Calculated properties

Task: estimate the PET-OMat-S (machine-learned potential) result for BeLa2Sb2Te (space group P-6m2, No. 187) (remark: doubtful: the cell is unstable against strain in DFT).
Answer: C11 42.01 GPa, C12 22.86 GPa, C13 28.30 GPa, C33 78.04 GPa and C44 -12.17 GPa

Q: What does DFT-PBE give for TaNi3 (space group Pmmn, No. 59) (-2.4% uniaxial strain along [010])?
A: The average volume per atom is 12.2 Å^3/atom.
When unstrained TaNi3 (Pmmn) is measured, the volume is 12.34 Å³/atom (diffraction).